DFT results

ordered Sc₂Zr₀.₅Ti₀.₅In₃ (No. 139)
functional: PET-OMat-S (machine-learned potential)
c44: 59.37 GPa
ν_VRH: 0.260
polycrystalline P-wave velocity: 4.425 km/s
shear sound speed (polycrystalline): 2.519 km/s
θD from the mean sound velocity: 298.0 K

CaAg₅ (No. 191)
functional: DFT (PBEsol)
bulk modulus K: 84 GPa

K₃AgO₂ (No. 72)
functional: DFT (PBEsol)
volume per atom: 20.1 Å^3/atom
measured: K3AgO2 (P212121): volume 21.24 Å³/atom (diffraction)

La₂PdCuGe₂ (No. 187), +2.4% uniaxial strain along [1-100], other dimensions held
functional: DFT (r2SCAN)
remark: without LO-TO splitting
highest-frequency Γ mode without LO–TO splitting: 213 cm⁻¹